In3AsSb2 (space group P-3m1) by GGA-PBEsol → average DOS within approximately ±0.2 eV of the Fermi level 0.517 states/eV per atom, G$_H$ 21.20 GPa, Young's modulus (Voigt–Reuss–Hill average) 56.93 GPa, stiffness matrix element C11 87.37 GPa, stiffness matrix element C12 42.47 GPa, stiffness matrix element C13 50.27 GPa
epsilon-triiron nitride by v2-sregTM → average DOS within approximately ±0.2 eV of the Fermi level 0.691 states/eV per atom, spin polarisation near the Fermi level -46.54 %, largest on-site spin moment 2.194 Bohr magnetons [experiment: ordered moment 2 μB (powder, for Fe, SQUID magnetometry)]
tetragonal MgW$_2$Si$_2$ (magnesium tungsten silicide) (space group P4/mbm, tetragonal) by HISS+SOC → calculated bandgap energy 0.00 eV
pyrochlore lanthanum zirconate by GGA-PBEsol → formation energy from the elements -3.57 eV/atom [experiment: formation enthalpy -4102 kJ/mol, or -3.865 eV/atom (powder, 298 K, high-temperature oxide melt drop solution calorimetry)]
triclinic ordered Nb$_4$Mo$_{0.5}$W$_{0.5}$ (space group P-1, triclinic) by PET-OMat-S (machine-learned potential) → average volume per atom 17.8 Å³/atom
monoclinic WNbS$_2$TeSe (space group Pm, monoclinic) by r2SCAN+rVV10 → mass per unit volume 7.097 g/cm³, mean NN distance 2.511 Å, length of lattice vector a 5.820 Å, b lattice parameter 3.367 Å, c 13.17 Å, ∠(a, c) of the conventional cell 96.88 deg
K4Na4SOSe2 (space group I4mm) by r²SCAN (remark: doubtful: the cell and its end members may not have kept one structure) → formation energy referenced to the P4mm phases of K$_2$Na$_2$SSe and K$_2$Na$_2$OSe 0.467 meV atom⁻¹
orthorhombic Ga$_5$As$_3$Se$_3$ (space group Pmm2, orthorhombic) by r²SCAN → mass per unit volume 5.087 g/cm³, mean NN distance 2.412 Å, length of lattice vector a 3.952 Å, b lattice parameter 11.84 Å, c 5.654 Å, average distance from the As site to its 4 nearest neighbors 2.446 Å
orthorhombic BaCuO$_2$ (barium cuprate) (space group Cmmm, orthorhombic) by r2SCAN+rVV10 → calculated bandgap energy 0.00 eV
monoclinic SnHgS$_2$ (tin mercury sulfide) (space group C2, monoclinic) by B1WC → calculated bandgap energy 0.72 eV
orthorhombic Pt$_2$Pd$_2$Hg intermetallic (space group Immm, orthorhombic) by r2SCAN-L → average DOS within approximately ±0.2 eV of the Fermi level 1.149 states/eV per atom
trigonal TaW$_3$Se$_7$Te (space group P3m1, trigonal) by r2SCAN+D3(BJ) → formation energy from the elements -0.61 eV/atom
tetragonal SrFeN (strontium iron nitride) (space group P4/nmm, tetragonal) by r2SCAN+SOC → calculated bandgap energy 0.00 eV
cubic Ba$_3$MgO (barium magnesium oxide) (space group Pm-3m, cubic), (001)-plane biaxial strain: -2% by SevenNet-0 (machine-learned potential) → average volume per atom 35.4 Å³/atom
Mg3PtPd2 (space group P4/mmm) by r²SCAN (remark: doubtful) → average DOS within approximately ±0.2 eV of the Fermi level 0.211 states/eV per atom
trigonal MgZn$_3$Se$_2$Te$_2$ (space group P3m1, trigonal), (0001)-plane biaxial strain: -3.6% by HSE → length of lattice vector a 4.073 Å, c 14.32 Å, mass per unit volume 5.114 g/cm³, mean NN distance 2.529 Å, min. Te–1NN distance 2.588 Å, longest Te bond length in the first coordination shell 2.783 Å
K₂HgSnSSe₃ (space group Cm) by r²SCAN → average volume per atom 31.0 Å³/atom
tetragonal CaLa$_2$Zn$_3$ intermetallic (space group P4/mmm, tetragonal) by HSE → calculated bandgap energy 0.00 eV
rhombohedral GaAl$_3$BAs$_5$ (space group R3m, rhombohedral), (0001)-plane biaxial strain: -0.75% by HSE → lowest zone-centre optic mode frequency (negative when imaginary) 50.21 cm⁻¹
monoclinic ordered Mo$_{0.25}$W$_{0.75}$O$_3$ (space group Pm, monoclinic), (001)-plane biaxial strain: +1.6% by SCAN0 → calculated lowest direct band-gap energy E$_{dir}$ 3.118 eV
orthorhombic BeHgZnTe$_3$ (beryllium mercury zinc telluride) (space group Imm2, orthorhombic) by PET-OMAD-S (machine-learned potential) (remark: without LO-TO splitting) → highest-frequency Γ mode without LO–TO splitting 443 cm⁻¹
tetragonal RhPd$_3$ intermetallic (space group I4/mmm, tetragonal), lattice parameters set to RhCu$_3$ values by r2SCAN+rVV10 → average DOS within approximately ±0.2 eV of the Fermi level 1.497 states/eV per atom, mean Fermi velocity ⟨v$_F$⟩ 3.276 10⁵ m/s
Rb2NaRhBr6 (space group P-3m1) by GGA-PBEsol → hole eff. mass (directional harmonic avg.) 3.103 m_e, G$_H$ 5.49 GPa, Young's modulus (Voigt–Reuss–Hill average) 13.78 GPa, stiffness matrix element C11 23.77 GPa, stiffness matrix element C12 7.26 GPa, stiffness matrix element C13 2.17 GPa
NiAgSn (space group I4/mmm) by MACE-MPA-0 (machine-learned potential) → average volume per atom 17.9 Å³/atom
cubic TiFeIrIn intermetallic (space group F-43m, cubic) by HSE (remark: without LO-TO splitting) → highest-frequency Γ mode without LO–TO splitting 252 cm⁻¹
zinc-blende GaN (space group F-43m), +3% shear strain between [110] and [001] by GGA-PBEsol → elastic strain energy 4.884 meV atom⁻¹, shearing stress (τ) 4.595 GPa
CrB-type scandium monosilicide (space group Cmcm, orthorhombic), uniaxial [010] strain of -1% by r²SCAN → average DOS within approximately ±0.2 eV of the Fermi level 0.481 states/eV per atom, mean Fermi velocity ⟨v$_F$⟩ 4.642 10⁵ m/s, elastic strain energy 1.359 meV atom⁻¹, uniaxial stress (tension positive) -2.464 GPa
tetragonal RhIr$_2$ intermetallic (space group I4/mmm, tetragonal) by r²SCAN → ρ$_{ab}$ (phonon-limited, 300 K) 5.245 μΩ-cm, phonon-limited resistivity along the c axis at 300 K 6.323 μΩ-cm, EPC constant λ 0.403, mean free path of electrons at 300 K 8.287 nm
trigonal Rb$_2$AlF$_6$ (rubidium aluminum fluoride) (space group P-3m1, trigonal), lattice parameters set to K$_2$AlF$_6$ values by r²SCAN → average DOS within approximately ±0.2 eV of the Fermi level 1.541 states/eV per atom
monoclinic InAl$_2$NSb$_2$ (space group Cm, monoclinic) by r²SCAN → average volume per atom 23.3 Å³/atom
cubic Li$_3$PS$_4$ (lithium orthothiophosphate) (space group P-43m, cubic) by LDA → calculated lowest direct band-gap energy E$_{dir}$ 2.928 eV
tetragonal CdCuOS (space group P4/nmm, tetragonal), (100)-plane biaxial strain: +0.75% by PBEsol+DMFT → largest long-lived d-shell local moment in the paramagnetic state 0.725 Bohr magnetons, maximum instantaneous local moment of a d shell 0.881 Bohr magnetons